| formula | symmetry | case | experimental value | functional | remark | result |
|---|---|---|---|---|---|---|
| 3C-silicon carbide | F-43m | N-for-C substitution, substituted fraction x = 1/27 | - | DFT-PBE | doubtful | net spin moment of the cell 0.002 μB; largest spin moment on one atom 0.000 μB |
| ordered Sn0.5Si0.5O2 | C2221 | (1 1 0) facet, 15.8 Å thick | - | DFT-PBE | - | electron affinity 5.7 eV |
| As2Se3 | P21/c | sheet, 2 layers | bulk As2Se3 (phase not stated): smallest direct gap 2.2 eV (single crystal, optical absorption and photoconduction) | HSE06@PBE | - | calculated smallest direct gap 2.013 eV |
| Ti2SiGe | Pmmm | - | - | MACE-MPA-0 (machine-learned potential) | - | bulk modulus 114 GPa |
| YRu2Si2 | I4/mmm | (100) surface, 6.2 Å film | - | DFT-PBE | - | density of states within about 0.2 eV of the Fermi level 0.664 states/eV per atom |
| BVCGe | R3m | sheet, 4 layers | - | DFT (LDA) | - | density of states within about 0.2 eV of the Fermi level 0.533 states/eV per atom |
| ordered InTe0.25Se0.25S0.5 | Pm | - | - | r²SCAN+D4 | - | mean electron effective mass 0.14 electron masses |
| CsGeI3 (cesium germanium iodide) | P4/mbm | - | CsGeI3 (R3m): volume 42.79 Å³/atom (293 K, diffraction) | DFT-PBE | - | volume 43 Å³ per atom |
| ScAlO3 (scandium aluminate) | R3c | neutral vacancy on the Al sublattice, 40-atom simulation cell, with respect to the elemental phases | - | DFT-PBEsol | - | formation energy 12.3 eV |
| ordered Hf0.75Zr0.25Te0.25SSe0.75 | Cm | - | - | r²SCAN+D3(BJ) | - | calculated band gap 0.0 eV |
| O'3-sodium nickel oxide | C2/m | (1 0 0) facet, 10.0 Å thick | - | vdW-DF-cx | doubtful: it includes the strain energy of another functional's geometry | surface energy 1.3 J/m² |
| TaCr4NbC6 | Pmmm | - | - | DFT (LDA) | - | density of states within about 0.4 eV of the Fermi level 0.749 states/eV per atom; spin polarisation near the Fermi level 32.91 %; largest spin moment on one atom 1.135 μB |
| ordered Sn0.5Si0.5C | P63mc | - | - | PBE+D3(BJ) | doubtful: it includes the strain energy of another functional's geometry | formation energy 0.4 eV per atom |
| ordered In0.4Ga0.6As0.8Sb0.2 | R3m | (11-20) facet, 8.4 Å thick | - | DFT-r2SCAN | - | ionization potential 5.1 eV |
| ilmenite-type sodium bismuthate | - | - | band gap 2.53 eV | DFT-r2SCAN | - | calculated band gap 1.7 eV |
| Li2VAlO4 | Pmmn | neutral antisite vanadium on the Li sublattice, 32-site supercell | - | PBE0 | - | calculated gap between filled and empty levels 1.786 eV; net spin moment of the cell 10 μB; largest spin moment on one atom 1.770 μB |
| Ge3C2 | Cm | B-for-C substitution (site 3 of 4), 25% B-doped | - | PBE+D3(BJ) | - | density of states within about 0.4 eV of the Fermi level 0.124 states/eV per atom |
| SrPbTe2 | R-3m | - | - | DFT-PBEsol | - | calculated smallest direct gap 1.478 eV |
| AgCuIn2S4 | I-4 | (1 0 0) facet, 8.4 Å thick | - | DFT-PBEsol | - | electron affinity 4.3 eV |
| Cu | Fm-3m | (110) surface, 3.8 Å film | - | WC | doubtful | density of states within about 0.2 eV of the Fermi level 0.318 states/eV per atom |
| TiGe2O6 | C2 | (0 0 1) facet, 17.6 Å thick | - | DFT-PBE | - | electron affinity 4.2 eV |
| CuIn5O8 | F-43m | neutral vacancy on the In sublattice (4-fold site), 28-site supercell | - | RPBE | doubtful | density of states within about 0.4 eV of the Fermi level 0.525 states/eV per atom |
| MoTi | Pm-3m | (1 1 0) facet, 4.4 Å thick | - | DFT-PBEsol | - | surface energy 2.4 J/m² |
| molybdenum trioxide-II | - | 2D sheet, 2 ML | MoO3 (Pnma): electron affinity 6.4 eV | DFT (LDA) | - | electron affinity 7.1 eV |